DFT results

Formula & Symmetry & Case & lab value & Theory & Remark & Result \\
\hline
BaPb2P2O8 & R3m & - & - & LDA & - & CBM effective mass 0.74 m0 \\
IrNi6Ag & P4/mmm & - & - & LDA & - & calculated energy band gap 0.00 eV \\
triclinic HfZr$_{2}$S$_{5}$Te & P1 & biaxially strained by +2% in the (001) plane & - & CHGNet 0.3.0+D3(BJ) (machine-learned potential) & - & volume per atom 23.8 Å3/atom \\
orthorhombic Ba$_{2}$IrPtIn$_{4}$ & Amm2 & -1% axial strain in the [010] direction & - & r2SCAN & - & calculated energy band gap 0.00 eV \\
rhombohedral Rb$_{2}$KCu$_{3}$Sb$_{2}$ & R$\bar{3}$m & - & - & HSE06 & - & calculated minimum vertical band gap 1.889 eV; median photon energy of the optical transitions 3.931 eV \\
orthorhombic Zn$_{7}$S$_{3}$Se$_{4}$ & Imm2 & biaxially strained by -1% in the (001) plane & - & r2SCAN & - & CBM effective mass 0.15 m0 \\
NbWGe2Si2 & C2/m & +1.6% biaxial strain in the (001) plane & - & LDA & - & volume per atom 14.8 Å3/atom \\
orthorhombic La$_{2}$AlSi & Amm2 & biaxially strained by -4.5% in the (010) plane, cell otherwise fixed & - & r2SCAN & - & average nearest-neighbour interatomic distance 2.799 Å; shortest Al–neighbor distance in the first coordination shell 2.535 Å; longest Al bond length in the first coordination shell 2.536 Å \\
trigonal MgCdZn$_{4}$O$_{6}$ & P3 & biaxially strained by +3% in the (0001) plane, cell otherwise fixed & - & evGW@r2SCAN & - & calculated energy band gap 3.07 eV \\
orthorhombic Ca$_{2}$Pb & Pnma & - & band gap = 0.46 eV (temperature dependence of resistivity) & PBEsol+D3(BJ) & - & calculated energy band gap 0.00 eV \\
tetragonal Fe$_{5}$PtPd$_{3}$Ni & P4mm & - & - & r2SCAN & - & net magnetic moment μ 1.73 Bohr magnetons per atom \\
orthorhombic C$_{3}$H$_{5}$N$_{3}$O$_{8}$ & Cmc2$_{1}$ & at p = 4 GPa & - & r2SCAN+D3(BJ) & doubtful & CBM effective mass 6.36 m0 \\